{"formula": "Ga3CoSc3Ge2", "sg": "No. 189", "case": "uniaxial strain ε = +0.75% along [1-100]", "xc": "r²SCAN+rVV10", "density of states within about 0.2 eV of the Fermi level [states/eV per atom]": 0.282, "energy relative to the unstrained cell [meV/atom]": 0.481, "uniaxial stress, positive in tension [GPa]": 1.229}
{"formula": "AuCaAs", "sg": "No. 187", "case": "uniaxial strain ε = -2.4% along [1-100]", "xc": "DFT-HSE06", "density of states within about 0.2 eV of the Fermi level [states/eV per atom]": 0.171, "mean Fermi velocity [10⁵ m/s]": 5.954}
{"formula": "NiPtCoFe", "sg": "No. 47", "xc": "MS2", "density of states within about 0.2 eV of the Fermi level [states/eV per atom]": 0.376, "mean Fermi velocity [10⁵ m/s]": 5.497, "spin polarisation near the Fermi level [%]": -8.55, "largest spin moment on one atom [μB]": 3.021}
{"formula": "Mn3MoTe4", "sg": "No. 215", "xc": "SOGGA", "remark": "doubtful", "density of states within about 0.2 eV of the Fermi level [states/eV per atom]": 0.798, "spin polarisation near the Fermi level [%]": 31.23, "largest spin moment on one atom [μB]": 3.269}
{"formula": "ordered Sr0.5Ca0.5CdO2", "sg": "No. 139", "xc": "r²SCAN+D3(BJ)", "density of states within about 0.2 eV of the Fermi level [states/eV per atom]": 0.068}
{"formula": "Pd3In", "sg": "Fm-3m", "case": "on the lattice of Pd3Al", "xc": "DFT-HSE06", "density of states within about 0.2 eV of the Fermi level [states/eV per atom]": 0.268, "mean Fermi velocity [10⁵ m/s]": 9.681}
{"formula": "AlAgRhTi", "sg": "No. 119", "case": "keeping the TiCoAgAl lattice", "xc": "HSE12s", "remark": "doubtful: it relaxed to a cell whose proportions differ from the given one's by over 8%", "density of states within about 0.2 eV of the Fermi level [states/eV per atom]": 0.596, "mean Fermi velocity [10⁵ m/s]": 3.478}
{"formula": "PtHf", "sg": "No. 51", "xc": "DFT-PBEsol", "density of states within about 0.2 eV of the Fermi level [states/eV per atom]": 0.822, "mean Fermi velocity [10⁵ m/s]": 4.537}
{"formula": "SnCd3SeTe3", "sg": "No. 160", "xc": "optB88-vdW", "density of states within about 0.2 eV of the Fermi level [states/eV per atom]": 0.214}
{"formula": "Pt3V", "sg": "No. 194", "case": "FM ordering", "xc": "DFT-HSE06", "density of states within about 0.2 eV of the Fermi level [states/eV per atom]": 0.603, "spin polarisation near the Fermi level [%]": 70.07, "largest spin moment on one atom [μB]": 1.568, "experiment": "Pt3V (phase not stated): ordered moment = 1 μB (for V, 1.7 K, atomically ordered)"}
{"formula": "γ′-Ni3Al", "sg": "Pm-3m", "xc": "DFT-r2SCAN", "density of states within about 0.2 eV of the Fermi level [states/eV per atom]": 0.582, "mean Fermi velocity [10⁵ m/s]": 3.140, "spin polarisation near the Fermi level [%]": -64.63, "largest spin moment on one atom [μB]": 0.326, "experiment": "ordered moment = 0.075 μB (cubic Cu3Au type (L1_2), for Ni, magnetisation)"}
{"formula": "IrCoGe2", "sg": "No. 4", "case": "+1.6% [001] uniaxial strain, lateral dimensions fixed", "xc": "DFT-r2SCAN", "density of states within about 0.2 eV of the Fermi level [states/eV per atom]": 0.344, "energy relative to the unstrained cell [meV/atom]": 1.688, "uniaxial stress, positive in tension [GPa]": 2.630}
{"formula": "CoCr2", "sg": "No. 227", "case": "keeping the Cr2Ru lattice", "xc": "DFT-r2SCAN", "density of states within about 0.2 eV of the Fermi level [states/eV per atom]": 1.116, "spin polarisation near the Fermi level [%]": -25.08, "largest spin moment on one atom [μB]": 1.548}
{"formula": "GaNi3Co4", "sg": "No. 139", "case": "(001) plane strained biaxially by -1%", "xc": "DFT-PBEsol", "density of states within about 0.2 eV of the Fermi level [states/eV per atom]": 1.145, "spin polarisation near the Fermi level [%]": -64.45, "largest spin moment on one atom [μB]": 1.468, "energy relative to the unstrained cell [meV/atom]": 1.950, "mean in-plane stress, positive in tension [GPa]": -3.098}
{"formula": "Al4Ni3Ag", "sg": "No. 123", "xc": "r²SCAN+rVV10", "density of states within about 0.2 eV of the Fermi level [states/eV per atom]": 0.322}
{"formula": "InCd4Ba2Si3", "sg": "No. 115", "case": "keeping the Ba2Ag4InSi3 lattice", "xc": "mBEEF", "density of states within about 0.2 eV of the Fermi level [states/eV per atom]": 0.270}
{"formula": "bromine (Br)", "sg": "No. 139", "xc": "rVV10", "density of states within about 0.2 eV of the Fermi level [states/eV per atom]": 0.463, "mean Fermi velocity [10⁵ m/s]": 11.98}
{"formula": "CoIrMo4Si2", "sg": "No. 115", "xc": "DFT-HSE06", "density of states within about 0.2 eV of the Fermi level [states/eV per atom]": 0.298, "spin polarisation near the Fermi level [%]": 72.01, "largest spin moment on one atom [μB]": 1.783}
{"formula": "CoReGe", "sg": "No. 189", "case": "keeping the MnCoGe lattice", "xc": "DFT (LDA)", "density of states within about 0.2 eV of the Fermi level [states/eV per atom]": 1.163, "largest spin moment on one atom [μB]": 0.000}
{"formula": "Fe3ScB2", "sg": "No. 191", "xc": "DFT-r2SCAN", "density of states within about 0.2 eV of the Fermi level [states/eV per atom]": 0.474, "spin polarisation near the Fermi level [%]": -51.80, "largest spin moment on one atom [μB]": 1.929}
{"formula": "CeCoGeH", "sg": "P4/nmm", "case": "-2.4% biaxial strain in the (110) plane", "xc": "DFT (LDA)", "remark": "doubtful: the average over energy may be far from the value at the Fermi level itself, and can even change the other way", "density of states within about 0.2 eV of the Fermi level [states/eV per atom]": 1.278}
{"formula": "PtVSe3Te", "sg": "No. 8", "case": "(100) plane strained biaxially by +3%", "xc": "MS-PBEl", "remark": "doubtful: the average over energy may be far from the value at the Fermi level itself, and can even change the other way", "density of states within about 0.2 eV of the Fermi level [states/eV per atom]": 0.349, "spin polarisation near the Fermi level [%]": 50.47}
{"formula": "WLuF6", "sg": "No. 225", "case": "keeping the ScWF6 lattice", "xc": "mBEEF", "density of states within about 0.2 eV of the Fermi level [states/eV per atom]": 1.633}
{"formula": "Cu5NiMn4", "sg": "No. 156", "xc": "DFT-PBEsol", "remark": "not the ground state; doubtful", "density of states within about 0.2 eV of the Fermi level [states/eV per atom]": 0.911, "spin polarisation near the Fermi level [%]": 8.07, "largest spin moment on one atom [μB]": 2.025}